Calculated properties

Q: What does optB88-vdW give for neutral Rh_Hf in cubic HfRuRhIn (F-43m) (32 atoms/cell) (remark: doubtful: the average over energy may be far from the value at the Fermi level itself, and can even change the other way)?
A: The density of electronic states g(E) within roughly 0.4 eV on either side of the Fermi level is 0.356 states/eV per atom.

Q: What does v2-sregTM give for Zr_Nb in tetragonal NbRu2Ni (P4/mmm) (1 in every 8 substituted)?
A: The density of electronic states g(E) within roughly 0.4 eV on either side of the Fermi level is 0.836 states/eV per atom.

Q: What does HISS give for orthorhombic Ba2TiS3Se (Immm)?
A: The computed maximum gap around the Fermi energy is 0.747 eV and the computed E_gap (HOMO-LUMO) is 0.747 eV.

Task: estimate the PET-OMAD-S (machine-learned potential) result for ZrAg2 (I4/mmm).
Answer: atomic volume 18.3 Å^3/atom

Task: estimate the SevenNet-0 (machine-learned potential) result for the (11-20) surface of SrIrGaO6 (P312) (5.1 Å film).
Answer: surface energy per unit area 0.67 J/m^2

Task: estimate the AM05 result for Se_O in cubic ReO3 (Pm-3m) (1 in every 24 substituted).
Answer: density of electronic states g(E) within roughly 0.4 eV on either side of the Fermi level 0.278 states/eV per atom

Q: What does HSE06@PBE give for monoclinic Ge4Si(1 0 0) surface (C2/m) (5.7 Å film with H-terminated surfaces)?
A: The ionization potential is 5.39 eV.

Q: What does GGA-PBEsol give for neutral V_S in hexagonal BaHSI (P6_3mc) (32 atoms/cell)?
A: The computed maximum gap around the Fermi energy is 3.270 eV and the computed E_gap (HOMO-LUMO) is 3.270 eV.

Q: What does r²SCAN give for monoclinic Na3AgAu2C6 (C2/m)?
A: The E_f is 0.19 eV atom⁻¹.

Task: estimate the HSE06+D3(BJ) result for Lu_Pt in 1T-PtSe2 (P-3m1) (1 in every 9 substituted) (remark: doubtful: it includes the strain energy of another functional's geometry).
Answer: ΔE_sub -1.99 eV

Task: estimate the r²SCAN result for Sn_Tl (10-fold site) in orthorhombic Sr5Tl3 (Fmmm) (1 in every 12 substituted).
Answer: density of electronic states g(E) within roughly 0.4 eV on either side of the Fermi level 0.971 states/eV per atom

Q: What does GGA-PBEsol give for neutral Pd_Ca in tetragonal CaPd2GeSi (P4/nmm) (30-atom cell, chemical potentials of the pure elements)?
A: The ΔEf is 2.47 eV.

Task: estimate the r2SCAN+rVV10 result for tetragonal TiWNiCu (P4mm).
Answer: density of electronic states g(E) within roughly 0.4 eV on either side of the Fermi level 0.762 states/eV per atom, degree of spin polarisation around EF 11.75 % and largest local spin magnetic moment μ_spin 0.638 Bohr magnetons

Task: estimate the HSE result for Mn2ZnC (R3m) (remark: doubtful: it includes the strain energy of another functional's geometry).
Answer: E_f 0.32 eV atom⁻¹

Q: What does HSE12s give for monoclinic Sc2Cr2CSi2(1 0 0) surface (C2/m) (4.2 Å thick) (remark: doubtful)?
A: The vacuum work function is 3.65 eV.

Q: What does BEEF-vdW give for Mn_Co in monoclinic CoSi (P2_1/c) (1 in every 16 substituted) (remark: doubtful: it includes the strain energy of another functional's geometry)?
A: The ΔE_sub is 0.52 eV.

Task: estimate the PET-OMAD-S (machine-learned potential) result for Cd substituting for Cu in CaCuO2 (P4/mmm) (1 in 8).
Answer: ΔE_sub 0.46 eV

Q: What does r²SCAN give for neutral V_Cl in orthorhombic Rb2PdF3Cl (Amm2) (28 atoms/cell)?
A: The net spin magnetic moment per cell is 1 Bohr magnetons and the largest local spin magnetic moment μ_spin is 0.661 Bohr magnetons.

Task: estimate the r²SCAN result for tetragonal CuIrIn4 (P4/mmm).
Answer: K0 91 GPa

Q: What does DFT-LDA give for orthorhombic BeCdSe2(1 0 0) surface (Pna2_1) (16.8 Å thick)?
A: The conduction band minimum below the vacuum level is 4.25 eV.

Task: estimate the OFR2 result for hexagonal MgHf4InN2 (P-6m2) (remark: doubtful: it includes the strain energy of another functional's geometry).
Answer: E_f -1.09 eV atom⁻¹

Task: estimate the GW (G0W0 from HSE06) result for S_Se (next to 4 Zn) in tetragonal CdZn3Se4 (P-4m2) (1 in every 16 substituted).
Answer: computed maximum gap around the Fermi energy 2.371 eV and computed E_gap (HOMO-LUMO) 2.371 eV
In the lab, CdZn3Se4 (alloy, F-43m) shows a band gap of 2.46 eV (film, 15 K, photoluminescence).

Task: estimate the HSE result for delafossite ScAgO2.
Answer: computed maximum gap around the Fermi energy 3.540 eV and computed E_gap (HOMO-LUMO) 3.540 eV
In the lab, it shows an optical gap of 3.8 eV (powder, diffuse reflectance).

Q: What does HSE give for the (110) surface of Sc2HfPd3Ge3 (Amm2) (3.7 Å film) (remark: doubtful: it includes the strain energy of another functional's geometry)?
A: The surface energy per unit area is 1.78 J/m^2.